First-principles data

Mo₂InGaO₈ (Imm2) by WC -> calculated band gap 0.00 eV
CF₂OS (P2₁/c), (010) in-plane biaxial strain of -1.5% by rVV10 -> V/N 14.9 Å³ per atom
Y₂CoPt (P4/mmm), at the lattice parameters of Y₂CoNi by DFT-LDA -> magnetic moment 0.00 μ_B/atom
CrRhAs (P-62m), spins parallel by DFT-LDA -> density of states within about 0.2 eV of the Fermi energy 1.265 states/eV per atom, spin polarization near E_F 28.98 %, maximum local spin moment 2.269 μ_B; vs measured: CrRhAs (P-62m): ordered moment 2.21 μB (for Cr, 3.5 K, neutron powder diffraction)
Ir₂Co₂PdAl₅ (C2/m) by DFT (PBEsol) -> average distance from the Pd site to its 14 nearest neighbors 2.736 Å
PbHgSn₂SeS₃ (Cm) by MGGAC (remark: doubtful: the gap is so narrow that the bands may be inverted) -> effective mass of electrons 0.21 m_e
Na2NiO2 (Immm), -1% biaxial strain in the (100) plane by DFT (PBEsol) -> V/N 12.0 Å³ per atom; vs measured: unstrained Na2NiO2 (Cmc21): volume 11.84 Å³/atom (diffraction)
SrAu2Ga2 (P4/nmm) by HSEsol+SOC -> density of states within about 0.2 eV of the Fermi energy 0.351 states/eV per atom